Calculated properties

Formula & Symmetry & Case & experiment & Method & Remark & Result \\
\hline
MnFe₂Co₂Ni₇ & P4/mmm, #123 & - & - & BEEF-vdW & - & electronic density of states near the Fermi level (within about 0.4 eV) 0.863 states/eV per atom; spin polarization near EF -32.02 %; maximum atom-resolved spin moment 3.220 Bohr magnetons \\
Mg₂SiO₄ & Fddd, #70 & - & Mg2SiO4 (Pnma): optical gap = 8.4 eV (optical absorption and reflectivity) & HLE17 & - & computed E_gap 5.41 eV \\
CsVSSe₂ & P1̄, #2 & - & - & SOGGA & - & electronic density of states near the Fermi level (within about 0.2 eV) 0.267 states/eV per atom; spin polarization near EF -18.02 %; maximum atom-resolved spin moment 0.863 Bohr magnetons \\
ordered Mg₀.₅Zn₀.₅O & Pmma, #51 & (100) facet, 10.6 Å film & - & r²SCAN+D4 & - & specific surface energy 1.12 J/m^2 \\
ZrNiSi & I4/mmm, #139 & (100) facet, 11.1 Å film & - & PBEsol+DMFT & - & maximum PM-phase persistent d-shell moment 0.121 Bohr magnetons; largest unscreened (instantaneous) d-shell local moment 1.035 Bohr magnetons; quasiparticle mass enhancement 1.164 \\
HfGeTe & P4/nmm & (100) surface, 7.7 Å film & - & r2SCAN meta-GGA & - & computed E_gap 0.00 eV \\
Sr₂Pt₄Zn₃Al & P4̄m2, #115 & neutral missing zinc atom (VZn) (4-fold site), 40-atom cell & - & HSE06 hybrid DFT & - & electronic density of states near the Fermi level (within about 0.4 eV) 0.274 states/eV per atom \\
NbPt₁₂Al₃ & P4/mmm, #123 & neutral missing platinum atom (VPt) (site 4 of 5), 32-atom cell & - & r²SCAN+SOC & - & electronic density of states near the Fermi level (within about 0.4 eV) 0.434 states/eV per atom \\
Sn₆SiO₈ & F4̄3m, #216 & - & - & GGA-PBEsol & - & bulk modulus B 43 GPa \\
Rh₇Ni₂ & P3̄1m, #162 & platinum substituting for nickel (PtNi), 1 in 6 & - & TM & doubtful & total spin moment per cell 7.437 Bohr magnetons \\
Ba2Si & Pnma & (010) surface, 13.2 Å film & - & GGA-PBEsol & - & electron affinity 2.22 eV \\
Ti₂C & P3̄m1, #164 & (101̄0) facet, 10.5 Å film & - & AM05 & - & vacuum work function 2.01 eV \\
BaAl₂Se₂Te₂ & Cccm, #66 & phosphorus substituting for selenium (PSe), 1 in 8 & - & r²SCAN+D3(BJ) & - & total spin moment per cell 1 Bohr magnetons; maximum atom-resolved spin moment 0.315 Bohr magnetons \\
CsKPdH₄ & I4̄m2, #119 & (100) facet, 15.2 Å film & - & SCAN+rVV10 & - & ionization potential 4.52 eV \\
TiTaNbRh & F4̄3m, #216 & (110) facet, 8.9 Å film & - & GGA-PBEsol & - & specific surface energy 2.48 J/m^2 \\
ordered Cd₀.₅Hg₀.₂₅Zn₀.₂₅Te & R3m, #160 & bismuth substituting for tellurium (BiTe) (next to 1 Cd and 3 Hg), 1 in 16 & - & r2SCAN meta-GGA & doubtful: the moment doesn't fit the electron count, so bands are partly filled on this k-mesh & total spin moment per cell 0.556 Bohr magnetons; maximum atom-resolved spin moment 0.132 Bohr magnetons \\
BaIrPtGa₂ & P4/nmm, #129 & neutral missing gallium atom (VGa) (5-fold site), 30-atom cell & - & r²SCAN+SOC & - & electronic density of states near the Fermi level (within about 0.4 eV) 0.491 states/eV per atom \\
Al₅N₃O₃ & Pmm2, #25 & - & - & HSE06 hybrid DFT & - & computed largest energy gap near the Fermi level 5.050 eV; computed occupied-unoccupied gap 5.050 eV \\
PbSn₄SeTe₄ & I4/mmm, #139 & - & - & rev-vdW-DF2 & doubtful: it includes the strain energy of another functional's geometry & ΔEf -0.36 eV atom⁻¹ \\
ordered Sn₀.₁₂₅Ge₀.₁₂₅Si₀.₇₅ & Pmm2, #25 & phosphorus substituting for germanium (PGe), 1 in 4 & - & PET-MAD-S 1.6 (machine-learned potential) & - & ΔE_sub 0.11 eV \\
SrTlSCl & R3m & N substituting for S, 1 in 7 & - & PBEsol+SOC & - & total spin moment per cell 0.997 Bohr magnetons; largest single-atom μ_orb (magnitude) 0.002 Bohr magnetons \\
SrSnS₂ & Pmn2₁, #31 & (100) facet, 8.3 Å film & - & HSE06 hybrid DFT & - & computed E_gap 1.88 eV \\
chalcopyrite AgInSe₂ & I4̄2d, #122 & aluminum substituting for indium (AlIn), 1 in 8 & - & PET-OMat-S (machine-learned potential) & - & ΔE_sub -0.73 eV \\
In₅Sn & R32, #155 & neutral missing indium atom (VIn) (next to 9 In and 3 Sn), 24-atom cell & - & OFR2 & doubtful & electronic density of states near the Fermi level (within about 0.4 eV) 0.547 states/eV per atom \\
CoPtCu & P4mm, #99 & (110) facet, 5.7 Å film & - & GGA-PBEsol & - & specific surface energy 2.28 J/m^2 \\
Zr₆IrTe₂ & P6̄2m, #189 & - & - & r2SCAN meta-GGA & - & V/N 21.8 Å³/atom \\
Y₂NiF₈ & C2/m, #12 & (001) facet, 8.6 Å film & - & HSEsol & - & maximum atom-resolved spin moment 1.791 Bohr magnetons \\
CoAl3 & P42/mnm & (100) surface, 9.3 Å film & - & HSE06 hybrid DFT & - & vacuum work function 4.32 eV \\
Pd₆BiO₈ & Fm3̄m, #225 & neutral bismuth-on-palladium antisite defect (BiPd), 30-atom cell & - & BLYP & - & electronic density of states near the Fermi level (within about 0.4 eV) 0.217 states/eV per atom \\
MnPd3Pt2 & C2 & - & - & r2SCAN meta-GGA & not the ground state & V/N 15.0 Å³/atom \\
RuCuAl2 & Fm-3m & (110) surface, 8.4 Å film & - & BEEF-vdW & - & electronic density of states near the Fermi level (within about 0.2 eV) 0.412 states/eV per atom \\
Mg₄GaSn & - & (101)-oriented film, about 11 Å thick ({111} on the underlying cubic axes), with Al for the outermost Mg & - & GGA-PBEsol & - & vacuum work function 4.06 eV \\